DFT results

crystal, space group, system, functional, remark, result, lab value
Tl2TeBr6, "P4/mnc, no. 128", -, rev-vdW-DF2, -, formation energy -0.62 eV per atom, -
hexagonal ReB2, P63/mmc, -, HSEsol, -, formation energy -0.51 eV per atom, -
filled skutterudite EuOs4Sb12, -, -, "HSE06, corrected for spin-orbit coupling", -, formation energy -0.24 eV per atom, -
L12 FePd3, "Pm-3m, no. 221", -, PBE, -, spin moment of Fe 3.35 μB; spin moment of Pd 0.35 μB, "ordered moment = 2.86 μB (Cu3Au type, for Fe), ordered moment = 0.34 μB (Cu3Au type, for Pd)"
MgGa2S4, "C2/c, no. 15", -, revPBE+D3, -, static dielectric constant 10.3, -
thortveitite-type Mn2P2O7, -, -, HSE06+D3, D3 may have made this false, lattice constant a 6.591 Å; lattice constant b 8.516 Å; lattice constant c 4.529 Å; cell angle β 102.57 degrees, "a = 6.62, b = 8.578, c = 4.538 Å (powder, 296 K, X-ray diffraction, on the paper's own axes)"
Tl6SI4, "P4/mnc, no. 128", -, r2SCAN+D4, -, lattice constant a 9.365 Å; lattice constant c 9.810 Å, "a = 9.176, c = 9.588 Å (293 K, diffraction)"
shandite Co3Sn2S2, -, -, revPBE, -, lattice constant a 5.429 Å; lattice constant c 13.254 Å, "a = 5.375 Å (shandite, X-ray diffraction)"
Tb4GaSbS9, "Aea2, no. 41", -, PBEsol, -, lattice constant a 13.386 Å; lattice constant b 13.654 Å; lattice constant c 13.960 Å, "a = 13.53, b = 13.85, c = 14.05 Å (293 K, diffraction, on the paper's own axes)"
skutterudite LaOs4Sb12, -, -, PBEsol, -, longitudinal speed of sound 4.41 km/s; transverse speed of sound 2.44 km/s; Debye temperature 279 K, "Debye temperature = 270 K (single crystal, calorimetric, relaxation calorimetry)"
L21 Ni2HfSn, -, -, BLYP, -, formation energy -0.35 eV per atom, -
Re4Si7, "Cm, no. 8", on the r2SCAN structure, HSE06, -, theoretical band gap 0.32 eV, "ReSi1.75 (alloy, triclinic, P1): band gap = 0.12 eV (298 K, indirect, optical measurements)"
CsSmGeSe4, "P212121, no. 19", -, r2SCAN-L, -, formation energy -1.30 eV per atom, -
RbPb2Cl5, "P21/c, no. 14", -, HSE06, -, theoretical band gap 4.64 eV, band gap = 4.83 eV (monoclinic)
pyrochlore Y2Ti2O7, Fd-3m, -, HSE06, -, theoretical band gap 4.54 eV, -
LiBa4Ga5Se12, "P-421c, no. 114", on the r2SCAN+rVV10 structure, DD-r2SCANH with spin-orbit coupling, -, theoretical least direct gap 3.35 eV, -
chernovite-(Y) (YAsO4), -, -, vdW-DF-cx, -, theoretical least direct gap 4.07 eV, -
hexagonal FeGe, -, -, vdW-DF-cx, -, formation energy -0.16 eV per atom, -
LuIr2, "Fd-3m, no. 227", -, PBEsol, -, volume 17.1 Å³ per atom, volume = 17.30 Å³/atom (diffraction)
CdI2-type MgI2, -, -, BLYP, it relaxed far from the starting structure, theoretical band gap 3.65 eV, -
LiZnN, "F-43m, no. 216", -, PBEsol, -, volume 9.5 Å³ per atom, volume = 9.67 Å³/atom (diffraction)
NaCaB5O6(OH)6·5H2O, P-1, -, revPBE+D3, -, bulk modulus 36 GPa, -
full-Heusler Ru2MnSi, -, -, SCAN, in its own antiferromagnetic order, net magnetic moment 0.00 μB per atom, -
NaNO2, "Imm2, no. 44", -, LAK, -, lattice constant a 3.414 Å; lattice constant b 5.340 Å; lattice constant c 5.458 Å, "a = 3.502, b = 5.379, c = 5.521 Å (30 K, diffraction, on the paper's own axes)"
CrB, Cmcm, -, PBE+D3, -, net magnetic moment 0.00 μB per atom, -
MgCu2-type CeAl2, -, -, optB88-vdW, -, volume 21.1 Å³ per atom, volume = 21.74 Å³/atom (diffraction)
Co2MnGe, Fm-3m, -, optB86b-vdW, -, volume 11.5 Å³ per atom, -
β-CoAl, -, -, BEEF-vdW, -, lattice constant a 2.858 Å, a = 2.862 Å (CsCl type)
MgAl2O4 spinel, -, -, vdW-DF3-opt2, -, lattice constant a 8.124 Å, a = 8.071 Å (powder)
B1 NaF, -, -, revTPSS, -, longitudinal speed of sound 5.58 km/s; transverse speed of sound 3.37 km/s; Debye temperature 475 K, "longitudinal speed of sound = 5.67 km/s (298 K), transverse speed of sound = 3.33 km/s (isotropic speed), Debye temperature = 492 K (from elastic constants at 4.2 K)"
pyrite-type RhSe2, Pa-3, -, SCAN, -, theoretical band gap 0.00 eV, "RhSe2 (phase not stated): optical gap = 0.6 eV (300 K, direct)"
cubic BaSnO3, Pm-3m, -, optB88-vdW, -, volume 14.4 Å³ per atom, volume = 13.87 Å³/atom (diffraction)